Simulation summary

Task: estimate the BEEF-vdW result for Ag2CuSbSe4 (I-42m, No. 121).
Answer: volume 27.4 Å³ per atom

Q: What does PBEsol give for CsKBrI (R3m, No. 160) (under uniaxial strain of +2% in the [0001] direction, other dimensions fixed)?
A: The energy relative to the unstrained cell is 0.967 meV/atom and the uniaxial stress, positive in tension is 0.345 GPa.

Task: estimate the r2SCAN result for rhombohedral LaAlO3 (R-3c) (+0.75% shear strain between [1-100] and [11-20]) (remark: without LO-TO splitting).
Answer: highest zone-center phonon frequency 767 cm⁻¹

Q: What does PET-MAD-S 1.6 (machine-learned potential) give for Cd2Be3S3Se2 (R3m)?
A: The bulk modulus is 67 GPa.

Q: What does TASK give for BaPbWO6 (P312) (at 6 GPa)?
A: The calculated smallest direct gap is 2.211 eV.

Q: What does rev-vdW-DF2 give for B2 RhAl (Pm-3m, No. 221) (-3% equibiaxial strain in (110), other strain components zero)?
A: The lowest optical phonon at the zone centre (negative if imaginary) is 289.0 cm⁻¹.

Task: estimate the WC result for orthorhombic RuB2 (shear strain of +0.75% between the [001] and [100] directions).
Answer: calculated band gap 0.00 eV
Experimentally, unstrained RuB2 (orthorhombic layered, puckered boron honeycomb, Pmmn) has a band gap of 0 eV (metallic, no gap).

Task: estimate the PET-MAD-S 1.6 (machine-learned potential) result for MgZnCd2Te4 (Cm, No. 8) ((010) in-plane biaxial strain of +3%).
Answer: energy relative to the unstrained cell 12.90 meV/atom and mean in-plane stress, positive in tension 2.056 GPa